{"formula": "IrBO3", "sg": "R-3c", "xc": "r2SCAN meta-GGA", "theoretical band gap [eV]": 2.1}
{"formula": "monoclinic thulium(III) carbodiimide", "xc": "HSE06 hybrid DFT", "remark": "4f levels left out", "theoretical band gap [eV]": 3.7}
{"formula": "LiTlSO4", "sg": "P6_3, hexagonal", "xc": "DD-r²SCANH with spin-orbit coupling", "theoretical band gap [eV]": 7.3}
{"formula": "strontium hydride fluoride", "sg": "P4_2/mmc, tetragonal", "xc": "HSE06 hybrid DFT", "theoretical band gap [eV]": 4.8}
{"formula": "NaSi2H", "sg": "P3m1, trigonal", "xc": "HSE06 hybrid DFT", "theoretical band gap [eV]": 2.0}
{"formula": "zinc(II) sulfate", "sg": "Cmcm, orthorhombic", "xc": "HSE06 hybrid DFT", "theoretical band gap [eV]": 5.9}
{"formula": "BaPd2Ag", "sg": "R-3m, rhombohedral", "xc": "r2SCAN meta-GGA", "theoretical band gap [eV]": 0.0}
{"formula": "mercury gallium sulfide", "sg": "I-4, tetragonal", "xc": "HSE06+D3", "theoretical band gap [eV]": 2.8, "expt.": "band gap = 2.84 eV (single crystal, photoelectric measurements)"}
{"formula": "AgZn2AlS4", "sg": "I-42m, tetragonal", "xc": "HSE06 hybrid DFT", "theoretical band gap [eV]": 3.0}
{"formula": "CsSn2I5", "sg": "I4/mcm, tetragonal", "xc": "HSE06 hybrid DFT", "theoretical band gap [eV]": 2.1}
{"formula": "ordered Ga0.5Al0.5N", "sg": "R3m, rhombohedral", "xc": "HSE06+D3", "theoretical band gap [eV]": 4.2}
{"formula": "YBiO4", "sg": "I4_1/amd, tetragonal", "xc": "r²SCAN+rVV10", "theoretical band gap [eV]": 1.4}
{"formula": "BaNiAs", "sg": "Pnma, orthorhombic", "xc": "GGA-PBEsol", "theoretical band gap [eV]": 0.0}
{"formula": "grossular garnet Ca3Al2Si3O12", "xc": "HSE06+D3", "theoretical band gap [eV]": 7.3}
{"formula": "C15 LaOs2", "sg": "Fd-3m", "xc": "r2SCAN meta-GGA", "theoretical band gap [eV]": 0.0, "expt.": "band gap = 0 eV (C15, a metal, no gap)"}
{"formula": "Na2Zn3PdCl12", "sg": "P-31m, trigonal", "xc": "HSE06 hybrid DFT", "theoretical band gap [eV]": 2.9}
{"formula": "Sr2BiGaO6", "sg": "I4/m", "xc": "HSE06 hybrid DFT", "theoretical band gap [eV]": 1.8}
{"formula": "PaCF", "sg": "P63mc", "xc": "HSE06 hybrid DFT", "theoretical band gap [eV]": 1.4}
{"formula": "Rb2MgCl4", "sg": "I4/mmm", "xc": "DD-r²SCANH with spin-orbit coupling", "theoretical band gap [eV]": 8.6}
{"formula": "BaNi3ZnGa", "sg": "P-6m2, hexagonal", "xc": "r2SCAN meta-GGA", "theoretical band gap [eV]": 0.0}
{"formula": "thulium digermanate", "sg": "C2/m, monoclinic", "xc": "r2SCAN meta-GGA", "remark": "4f levels left out", "theoretical band gap [eV]": 4.7}
{"formula": "CrB-type ThIr", "xc": "GGA-PBEsol", "theoretical band gap [eV]": 0.0, "expt.": "band gap = 0 eV (CrB type, oC8, a metal, no gap)"}
{"formula": "scandium monoarsenide", "sg": "P6_3/mmc, hexagonal", "xc": "HSE06 hybrid DFT", "theoretical band gap [eV]": 0.0, "expt.": "ScAs (Fm-3m): band gap = 0 eV (metallic, no gap)"}
{"formula": "TiGeAs", "sg": "P4/nmm, tetragonal", "xc": "r2SCAN meta-GGA", "theoretical band gap [eV]": 0.0}
{"formula": "sodium yttrium oxide", "sg": "R-3m, rhombohedral", "xc": "evGW0", "theoretical band gap [eV]": 7.1}
{"formula": "CdGa2HfN4", "sg": "P3m1, trigonal", "xc": "HSE06 hybrid DFT", "theoretical band gap [eV]": 2.2}
{"formula": "ZrAs2O7", "sg": "C2/c", "xc": "DD-r²SCANH with spin-orbit coupling", "theoretical band gap [eV]": 7.9}
{"formula": "LiRhO2", "sg": "I4_1/amd, tetragonal", "xc": "r²SCAN+rVV10", "theoretical band gap [eV]": 0.0}
{"formula": "Be2Al3As3I4", "sg": "C222_1, orthorhombic", "xc": "HSE06+D3", "theoretical band gap [eV]": 2.5}
{"formula": "LiIrP", "sg": "P4/nmm, tetragonal", "xc": "r²SCAN+rVV10", "theoretical band gap [eV]": 0.0}
{"formula": "SrPb", "sg": "Cmcm, orthorhombic", "xc": "GGA-PBE", "theoretical band gap [eV]": 0.0}
{"formula": "CrB-type strontium monogermanide", "sg": "Cmcm, orthorhombic", "xc": "GGA-PBE", "theoretical band gap [eV]": 0.0}